{"compound": "wurtzite boron monophosphide", "system": "4 GPa", "method": "GFN1-xTB (tight binding)", "theoretical minimum direct band gap [eV]": 2.607, "experimental value": "BP (F-43m): smallest direct gap = 4.25 eV (film, photo- and electroreflectance)"}